{"compound": "Sr2ZrPbO6", "space_group": "Pmm2", "system": "at 6 GPa", "method": "PET-MAD-S 1.6 (machine-learned potential)", "volume [Å³/atom]": 14.2}
{"compound": "GeSi2O6", "space_group": "C222", "system": "+1.2% biaxial strain in the (001) plane", "method": "rigid-ion Morse (force field)", "volume [Å³/atom]": 15.0}
{"compound": "Cd1 O3 Sn1", "space_group": "No. 155", "system": "(11-20) plane strained biaxially by +1.6%", "method": "CHGNet 0.3.0 (machine-learned potential)", "volume [Å³/atom]": 13.7}
{"compound": "Hf1 Re1 S3 Se1", "space_group": "No. 156", "method": "PBE+D3(BJ)", "volume [Å³/atom]": 19.9}
{"compound": "Co1 Pd1", "space_group": "No. 187", "system": "under uniaxial strain of +1.5% in the [0001] direction", "method": "GGA-PBE", "volume [Å³/atom]": 13.5}
{"compound": "Co3 Fe4 Ni1", "space_group": "No. 65", "method": "PET-OMat-S (machine-learned potential)", "volume [Å³/atom]": 11.5}
{"compound": "GeSi3C3Sn", "space_group": "Cm", "system": "+3% uniaxial strain along [100]", "method": "PET-MAD-S 1.6+D3(BJ) (machine-learned potential)", "volume [Å³/atom]": 13.9}
{"compound": "stannite-type Cu2CdSnSe4", "system": "under uniaxial strain of +3% in the [110] direction", "method": "r²SCAN", "volume [Å³/atom]": 24.8, "observed": "unstrained Cu2CdSnSe4 (I-42m): volume = 24.26 Å³/atom (diffraction)"}
{"compound": "Zr2SeTe3", "space_group": "P3m1", "system": "+0.5% biaxial strain in the (0001) plane", "method": "rev-vdW-DF2", "volume [Å³/atom]": 29.3}
{"compound": "Ca1 Hf1 Nb1 O6 Sr1", "space_group": "No. 216", "method": "SevenNet-l3i5 (machine-learned potential)", "volume [Å³/atom]": 13.8}
{"compound": "InLi3Se2", "space_group": "Cmme", "method": "SevenNet-l3i5 (machine-learned potential)", "volume [Å³/atom]": 30.5}
{"compound": "WMoS4", "space_group": "P-3m1", "system": "+0.5% biaxial strain in the (0001) plane", "method": "PBE+D3(BJ)", "volume [Å³/atom]": 17.5}